Simulation summary

CuAs2O6 (P-1), uniaxially strained by -2.4% along [010] by HSE06+D3 -> largest spin moment on one atom 0.723 μB, energy relative to the unstrained cell 4.154 meV/atom, uniaxial stress, positive in tension -3.778 GPa
Rb2AgTlF6 (C2/m), uniaxially strained by -1% along [100] by r2SCAN -> energy relative to the unstrained cell 0.209 meV/atom, uniaxial stress, positive in tension -0.288 GPa
C4H16B5NO11 (P1), biaxially strained by -1.5% in the (001) plane by PBEsol+D3 -> mean electron effective mass 0.73 electron masses
SrBi2HfO6 (R3) by MACE-MPA-0+D3(BJ) (machine-learned potential) (remark: without LO-TO splitting) -> highest zone-center phonon frequency 600 cm⁻¹
Ga5C3N (P63mc) by r²SCANh -> calculated smallest direct gap 1.237 eV
EuZnIn (Imm2) by HSE06 -> volume 26.4 Å³ per atom
V3S2Te4 (P3m1) by r²SCAN+rVV10 (remark: doubtful) -> formation energy -0.56 eV per atom
Ni2Pd (P2/m) by MACE-MPA-0 (machine-learned potential) (remark: without LO-TO splitting) -> highest zone-center phonon frequency 250 cm⁻¹
MgHg3STe3 (Pmm2) by MVS -> calculated smallest direct gap 1.331 eV
BaCaCuZn4Ge3 (P-4m2), (001) biaxial strain, ε∥ = +3%, ε⊥ = 0 by HSE06 -> density of states within about 0.4 eV of the Fermi level 0.287 states/eV per atom, energy relative to the unstrained cell 13.35 meV/atom, mean in-plane stress, positive in tension 3.206 GPa
Mo3Co2NiSi3 (P3m1), uniaxially strained by -1% along [1-100] by AM05 -> density of states within about 0.2 eV of the Fermi level 0.621 states/eV per atom
HfNb3Si2C6 (P3m1) by PET-MAD-S 1.6 (machine-learned potential) -> elastic constant C44 79.00 GPa, Poisson's ratio (Hill average) 0.290, longitudinal speed of sound in a polycrystal 7.088 km/s, transverse speed of sound in a polycrystal 3.855 km/s, elastic Debye temperature 542.0 K
Cs2UO4 (I4/mmm), biaxially strained by +2.25% in the (001) plane by r²SCAN+D3(BJ) -> energy relative to the unstrained cell 9.432 meV/atom, mean in-plane stress, positive in tension 3.150 GPa
CsIO3 (R3m), biaxially strained by -2.4% in the (0001) plane by PBEsol -> volume 18.9 Å³ per atom [observed: unstrained CsIO3 (R3m): volume 20.37 Å³/atom (296 K, diffraction)]
ScPtCuAl (F-43m) by PBEsol -> elastic constant C44 56.37 GPa, Poisson's ratio (Hill average) 0.376, longitudinal speed of sound in a polycrystal 4.685 km/s, transverse speed of sound in a polycrystal 2.090 km/s, elastic Debye temperature 283.8 K
TiCo4Pt3 (I4/mmm), under an applied pressure of 9 GPa by r2SCAN (remark: doubtful) -> density 14.13 g/cm³, mean distance to the nearest neighbour 2.611 Å, mean distance from the Pt site to its 8 nearest neighbours 2.616 Å
Pb3ZnS2Te2 (P3m1) by AK13 -> hole mass (harmonic mean over directions) 0.870 m_e
In8Al (I4/mmm) by LDA -> volume 23.9 Å³ per atom
Cs2HgPo2 (C2/m) by HSE06 -> calculated band gap 1.45 eV
MnPt2Ni3 (Pmmm), at 12 GPa by PBEsol -> spin polarisation near the Fermi level 14.76 %, largest spin moment on one atom 2.757 μB
MoAu4 (C2/m), (010) biaxial strain, ε∥ = +2%, ε⊥ = 0 by rMS-RPBEl -> net magnetic moment 0.00 μB per atom
Zr6RuS (P-1) by r2SCAN -> density 6.705 g/cm³, mean distance to the nearest neighbour 2.510 Å, lattice constant a 5.264 Å, lattice constant b 5.923 Å, lattice constant c 5.928 Å, mean distance from the S site to its 6 nearest neighbours 2.506 Å
NaFeBi2O6 (R3) by r²SCAN+rVV10 -> net magnetic moment 0.50 μB per atom
Pb3MgS4 (P4/mmm), biaxially strained by +1% in the (001) plane by r2SCAN -> hole mass (harmonic mean over directions) 0.156 m_e, energy relative to the unstrained cell 2.145 meV/atom, mean in-plane stress, positive in tension 1.393 GPa